First-principles data

formula & space group & case & method & calculated minimum direct band gap [eV] & experiment \\
\hline
rock-salt NaBr & Fm-3m & - & DFT (r2SCAN) & 5.024 & band gap = 7.5 eV (NaCl structure, approximate value) \\
LiPSe$_{2}$ & Cc & +2.4% equibiaxial strain in (100), other strain components zero & HSE06@PBE & 1.910 & - \\
CdTe & - & under uniaxial strain of +2.4% in the [110] direction, other dimensions fixed & DFT (r2SCAN) & 1.031 & unstrained CdTe (F-43m): band gap = 1.44 eV \\
monoclinic ZrO$_{2}$ & - & -2.25% (010) biaxial strain & HSE06@PBE & 6.000 & unstrained ZrO2 (monoclinic, P21/c): smallest direct gap = 5.3 eV (electron energy loss spectroscopy) \\
rock-salt LiCl & - & - & GW (G₀W₀@PBEsol) & 9.063 & band gap = 9.4 eV (NaCl structure) \\
WN$_{2}$ & P6$_{3}$/mmc & - & DFT (r2SCAN) & 1.761 & - \\
GeSe & - & sheet, +2.25% uniaxial strain along a shortest lattice vector & DFT-LDA & 0.871 & - \\
ordered Ge$_{0.7}$Si$_{0.3}$ & R3m & under 2 GPa & PBE0 & 1.786 & - \\
GeSb2S4 & - & sheet & PBE0@PBE & 1.344 & - \\
PbH2 & Pnma & - & LAK & 1.660 & - \\
NaLi$_{2}$Sc$_{3}$N$_{3}$Cl$_{3}$ & Cm & +2.4% (010) biaxial strain & hybrid DFT (HSE06) & 4.801 & - \\
InI & - & nanosheet, under an in-plane biaxial strain of -0.8% & DFT (PBEsol) & 1.892 & - \\
HfTi$_{2}$GeO$_{8}$ & Imm2 & - & hybrid DFT (HSE06) & 3.053 & - \\
PbZrO$_{3}$ & Amm2 & +1% (001) biaxial strain & HSE06@PBE & 3.946 & - \\
ordered Ge$_{2.5}$Si$_{0.5}$N$_{4}$ & R-3m & -3% (0001) biaxial strain & HSE06@PBE & 3.312 & - \\
ordered Ge$_{0.125}$Si$_{0.875}$ & Pmm2 & - & hybrid DFT (HSE06) & 1.235 & - \\
ordered MgS$_{0.5}$Te$_{0.5}$ & P3m1 & - & GW (G₀W₀@PBE) & 2.692 & - \\
GaAl$_{2}$N$_{3}$ & P6$_{3}$mc & - & GW (G₀W₀@PBEsol) & 4.669 & GaAl2N3 (alloy, P63mc): band gap = 4.87 eV (film, optical transmittance and reflectance) \\
SnC2O6 & C2 & - & HSE06@PBE & 5.196 & - \\
BaHI & P4/nmm & shear strain of +1.12% between the [100] and [001] directions & LDA (VWN) & 2.241 & - \\
rock-salt BaO & Fm-3m & - & DFT (PBEsol) & 1.884 & smallest direct gap = 3.98 eV (NaCl type, single crystal, 2 K, direct gap at X point) \\
Y$_{6}$NiI$_{10}$ & P-1 & under uniaxial strain of +1.5% in the [001] direction, other dimensions fixed & DFT-LDA & 0.451 & - \\
ordered W$_{0.25}$Mo$_{0.75}$O$_{3}$ & Pm & - & HSE06@PBE & 3.940 & - \\
TlTaO4 & Cmc21 & +1.6% biaxial strain in the (001) plane & HSE06@PBE & 1.878 & - \\